DFT results

formula & space group & case & theory & result & experiment \\
\hline
RuCoIrPtSi8 & Pmm2 & +1.2% biaxial strain in the (001) plane & DFT (PBE) & volume 15 Å³ per atom & - \\
LaLuPCl & No. 160 & - & DFT (PBEsol) & volume 23 Å³ per atom & - \\
ordered In₀.₅Al₀.₅GaSe₃ & No. 8 & - & MACE-MPA-0 (machine-learned potential) & lowest optical phonon at the zone centre (negative if imaginary) 47.12 cm⁻¹ & - \\
WS₂ & No. 122 & - & DFT (PBEsol) & volume 21 Å³ per atom & WS2 (R3m): volume = 17.74 Å³/atom (diffraction) \\
GaAlNP & P3m1 & -2% biaxial strain in the (0001) plane & DFT (PBE) & volume 15 Å³ per atom & - \\
Fe₂YSi₂ & No. 139 & -1% (001) biaxial strain & DFT (PBEsol) & calculated band gap 0.0 eV & - \\
Pb₂RbTlI₆ & No. 123 & - & r2SCAN meta-GGA & mean electron effective mass 0.18 electron masses & - \\
Na₃OCl & No. 221 & - & DFT (PBE) & mean electron effective mass 0.36 electron masses & - \\